Computed values

hybrid DFT (HSE06) run on TiVO4 (space group Pmn21) finished: volume = 11.0 Å³/atom
DFT (r2SCAN) run on rutile tantalum dioxide (space group #136), +1.5% axial strain in the [100] direction finished: volume = 11.8 Å³/atom [expt.: unstrained TaO2 (I41/a): volume = 11.31 Å³/atom (diffraction)]
DFT (PBEsol) run on CuNb (space group #221) finished: volume = 14.7 Å³/atom
MACE-MPA-0 (machine-learned potential) run on Ti2W5 (space group C2/m) finished: volume = 16.1 Å³/atom
DFT (r2SCAN) run on CdMg2Sc (space group #139) finished: volume = 21.8 Å³/atom
DFT (r2SCAN) run on KAg2PCl6 (space group R3), +1% biaxial strain in the (0001) plane finished: volume = 27.9 Å³/atom
TM run on CdI2-type platinum diselenide (remark: doubtful: it relaxed to a cell whose proportions differ from the given one's by over 8%) finished: volume = 21.2 Å³/atom [expt.: volume = 20.18 Å³/atom (diffraction)]
PET-OMat-S (machine-learned potential) run on CoZn8 (space group #189) finished: volume = 14.4 Å³/atom
DFT (PBEsol) run on MgCd5Se3Te3 (space group Pm) finished: volume = 30.6 Å³/atom
DFT (r2SCAN) run on CsKS (space group #62) finished: volume = 35.1 Å³/atom
HSE06+D3 run on C7H8N4S (space group #4), -3% (001) biaxial strain finished: volume = 9.8 Å³/atom [expt.: unstrained C7H8N4S (P21): volume = 10.49 Å³/atom (296 K, diffraction)]
hybrid DFT (HSE06) run on CrPt5 (space group Pm) (remark: doubtful: this method may have relaxed the cell to another structure than the given one) finished: volume = 15.2 Å³/atom
DFT (r2SCAN) run on reidite (ZrSiO4) (space group I41/a) finished: volume = 9.9 Å³/atom [expt.: volume = 10.09 Å³/atom (diffraction)]
SevenNet-0+D3(BJ) (machine-learned potential) run on SnSi5N8 (space group F-43m) finished: volume = 9.2 Å³/atom
SevenNet-l3i5 (machine-learned potential) run on Fe3Sn (space group #194) finished: volume = 13.9 Å³/atom [expt.: volume = 13.98 Å³/atom (diffraction)]
DFT (PBEsol) run on ordered InTe0.5Se0.5 (space group #69), -0.75% (010) biaxial strain finished: volume = 28.3 Å³/atom
DFT (PBEsol) run on AlCrNi2 (space group #123) finished: volume = 11.7 Å³/atom
SevenNet-0 (machine-learned potential) run on CaTiPb2O6 (space group F-43m) finished: volume = 13.7 Å³/atom
r2SCAN+D3(BJ) run on C10H16N2Se2 (space group P-1), at 1 GPa finished: volume = 9.7 Å³/atom
vdW-DF-cx run on O3PbZn2 (space group #71) finished: volume = 12.7 Å³/atom
MACE-MPA-0 (machine-learned potential) run on HfTiZr2O2 (space group P1), at 4.5 GPa finished: volume = 14.7 Å³/atom
HSE06+D3 run on C5H9NO6S (space group P-1), +3% uniaxial strain along [001] finished: volume = 9.9 Å³/atom [expt.: unstrained C5H9NO6S (P-1): volume = 10.08 Å³/atom (295 K, diffraction)]
rVV10 run on C5FeO5 (space group #15), +2% (001) biaxial strain finished: volume = 15.5 Å³/atom [expt.: unstrained C5FeO5 (C2/c): volume = 16.01 Å³/atom (diffraction)]
rev-vdW-DF2 run on ZrSn2S4Se2 (space group Cm), +1.6% uniaxial strain along [010] finished: volume = 24.4 Å³/atom
DFT (r2SCAN) run on Al6As3GaSb4 (space group #160) finished: volume = 26.5 Å³/atom
MACE-MPA-0 (machine-learned potential) run on CFeGaV (space group #186) finished: volume = 11.3 Å³/atom
DFT (PBEsol) run on PbSnW6 (space group #200) finished: volume = 16.7 Å³/atom
MACE-MPA-0 (machine-learned potential) run on ScMn2 (space group Fd-3m) finished: volume = 14.2 Å³/atom
hybrid DFT (HSE06) run on Ag5Al2 (space group #139), P = 5 GPa finished: volume = 16.0 Å³/atom
rigid-ion Morse (force field) run on lithium barium orthosilicate (space group #121), +1% (100) biaxial strain finished: volume = 12.5 Å³/atom [expt.: unstrained Li2BaSiO4 (P63cm): volume = 12.55 Å³/atom (298 K, diffraction)]
DFT (PBEsol) run on PtZn2Si (space group P63/mmc) finished: volume = 14.9 Å³/atom
SevenNet-0 (machine-learned potential) run on Ti4FeAu3 (space group P4/mmm), +1.5% biaxial strain in the (110) plane finished: volume = 16.2 Å³/atom